Simulation summary

r²SCAN gives MgHg₂STe₂ in P3m1 a volume of 31.5 Å³ per atom.
GFN1-xTB (tight binding) gives Si in Ia-3 a volume of 20.2 Å³ per atom. As measured, it has a volume of 18.26 Å³/atom (diffraction).
GGA-PBEsol gives B3 AlAs (remark: doubtful) a volume of 22.9 Å³ per atom. Experiment gives AlAs (F-43m) a volume of 22.67 Å³/atom (diffraction).
PET-MAD-S 1.6 (machine-learned potential) predicts that vacancy-ordered double perovskite Cs₂TeCl₆ in Fm3̄m has a volume of 32.6 Å³ per atom. Experiment gives it a volume of 31.65 Å³/atom (diffraction).
PET-OMat-S (machine-learned potential) predicts that Pb5S4Se in Immm has a volume of 27.7 Å³ per atom.
MACE-MPA-0 (machine-learned potential) gives GaAlO3 in Cm a volume of 10.3 Å³ per atom.
PET-OMat-S (machine-learned potential) predicts that TiPdSi₂ in Pmc2₁ has a volume of 15.0 Å³ per atom.
GGA-PBEsol predicts that AlTaO4 in C2/m has a volume of 11.9 Å³ per atom. In the lab, it shows a volume of 11.73 Å³/atom (diffraction).
GGA-PBEsol predicts that HfTiGe₂Si₂ in C2 has a volume of 15.7 Å³ per atom.
WC predicts that GaAlAsSb in P3m1 has a volume of 25.7 Å³ per atom.
PET-OMAD-S+D3(BJ) (machine-learned potential) gives In4GaAs5 in Cm a volume of 26.3 Å³ per atom.
GGA-PBE gives NiRuSi₄ in P4/mmm a volume of 14.3 Å³ per atom.
MACE-MPA-0 (machine-learned potential) gives GaPO4 in I-4 a volume of 16.0 Å³ per atom. As measured, GaPO4 (P3121) has a volume of 12.60 Å³/atom (173 K, diffraction).
DFT-LDA gives AlBN₂ in P6̄m2 a volume of 10.7 Å³ per atom.
MACE-MPA-0 (machine-learned potential) gives beta-Mn2V2O7 in C2/m (remark: not the ground state) a volume of 13.5 Å³ per atom. Experimentally, Mn2V2O7 (C2/m) has a volume of 12.85 Å³/atom (diffraction).
GGA-PBEsol gives Na₃Ba₃Bi₂P in P6̄ a volume of 32.7 Å³ per atom.
PET-OMat-S (machine-learned potential) predicts that Mn₂ZnAl in P4/mmm has a volume of 13.4 Å³ per atom.
PET-MAD-S 1.6 (machine-learned potential) gives GaAuS₃ in Cc a volume of 21.7 Å³ per atom.
PET-OMat-S+D3(BJ) (machine-learned potential) gives K₄NaCl₅ in C2/m a volume of 28.8 Å³ per atom.
PET-OMAD-S (machine-learned potential) gives HfRhGa in P6̄2m a volume of 16.3 Å³ per atom.
DFT-LDA gives ScGaS3 in P3m1 a volume of 20.1 Å³ per atom.
r2SCAN+rVV10 predicts that Y₃InN₄ in Pm3̄m has a volume of 14.2 Å³ per atom.
PET-OMat-S+D3(BJ) (machine-learned potential) predicts that 2H-SnS₂ has a volume of 22.6 Å³ per atom.
r2SCAN+rVV10 gives ZrMo₂S₆ in Cm a volume of 19.3 Å³ per atom.
SevenNet-l3i5 (machine-learned potential) predicts that Li2CaSi in P4/mmm has a volume of 19.7 Å³ per atom.
GGA-PBEsol gives TaNbTe₈ in P422 a volume of 28.4 Å³ per atom.
SCAN gives Al2NAs in P3m1 a volume of 15.9 Å³ per atom.
GGA-PBE predicts that zinc-blende SiGe in F-43m has a volume of 22.1 Å³ per atom.
PET-OMAD-S+D3(BJ) (machine-learned potential) predicts that AsSbSeTe₂ in R3m has a volume of 26.0 Å³ per atom.
GGA-PBE gives Ta₂Nb₃N₅ in Amm2 a volume of 10.9 Å³ per atom.
GGA-PBEsol predicts that Ta₃CN₂ in Amm2 has a volume of 11.5 Å³ per atom.
PBE+D3(BJ) gives CdSn3O4 in Amm2 a volume of 17.2 Å³ per atom.